Calculated properties

CuHgInTe3 in Cm; HSE06+D3; computed E_g^dir 0.69 eV; computed band gap in the presence of spin-orbit coupling 0.47 eV; crystallographic density D_x 6.94 g/cc; energy above the convex hull of competing phases 7 meV atom⁻¹
Li2TaNbO6 in R3; DFT-r2SCAN; crystallographic density D_x 6.05 g/cc; energy above the convex hull of competing phases 2 meV atom⁻¹; crystal binding energy relative to isolated atoms 6.33 eV atom⁻¹
Zn3Rb2GeAs4 in C222; DFT-r2SCAN; degree of elongation of the equilibrium particle shape 1.01; flatness of the minimum-surface-energy crystal shape 1.527; largest {hkl} Wulff area fraction 74 %; average surface energy γ_avg of the Wulff particle 0.33 J/m²; ΔE_f (5 nm particle) -0.345 eV atom⁻¹; sphericity (Wulff construction) 0.87
titanium diphosphide (TiP2) in Pnma; r²SCAN+rVV10; ΔE_f -0.92 eV atom⁻¹
LiCN5H2 in P21/c; DD-r²SCANH; computed bandgap 7.41 eV
manganese iron germanide Mn2FeGe3 in Cmmm, (0 1 0) face; DFT-r2SCAN; workfunction 4.56 eV
magnesium beryllium tin arsenide MgBeSn2As4 in I-4, interstitial Cl atom; r²SCAN+rVV10, against HSE06's band edges; donor level below the CBM 0.68 eV; trap depth of the deepest defect level, relative to the nearest band edge 0.59 eV
Na3MoCl6 in P-31c, (0001) surface; the study of adsorption in HSE06 (starting from r²SCAN's structures); CO adsorption energy (HSE06) -0.14 eV
gallium orthovanadate (GaVO4) in Cmcm; r²SCAN+U; net magnetic moment μ 0.00 μB/atom
thorium ruthenium silicide ThRu3Si2 in P6/mmm, (20-21) face; DFT-r2SCAN; workfunction 4.25 eV
ε-silver vanadium oxide; DFT-HSE06; computed bandgap 2.20 eV; vs observed: Ag2V4O11 (C2/m): band gap 2.1 eV (nanostructure, UV-vis absorption)
DyCuPb intermetallic in P63mc; r²SCAN, from the Fermi surface; mean plasma energy ħω_p 2.03 eV
Zr6As2O in C2/m, (310) surface; DFT-r2SCAN; specific surface energy 1.46 J/m²
magnesium cadmium sulfide Mg5CdS6 in C2/m, (1 3 1) face; r²SCAN+rVV10; specific surface energy 0.60 J/m²
NaGe2N3 in Cmc21; r²SCAN+rVV10; crystallographic density D_x 4.79 g/cc; crystal binding energy relative to isolated atoms 4.32 eV atom⁻¹
4H(a)-tantalum(IV) selenide; r²SCAN+D4; interlayer slip barrier per unit area 1.21 meV Å⁻²; sliding energy barrier (higher value if there are two interlayer gaps) 1.26 meV Å⁻²